{"formula": "BAs (boron arsenide)", "sg": "P6₃/mmc", "case": "biaxially strained by +3% in the (0001) plane", "xc": "LDA", "atomic volume [Å³/atom]": 18.5, "expt.": "unstrained BAs (F-43m): volume 13.63 Å³/atom (diffraction)"}
{"formula": "ordered AlP₀.₂₅As₀.₅Sb₀.₂₅", "sg": "Pmm2", "case": "uniaxial strain ∥ [100]: +0.8%", "xc": "PET-MAD-S 1.6 (machine-learned potential)", "atomic volume [Å³/atom]": 23.9}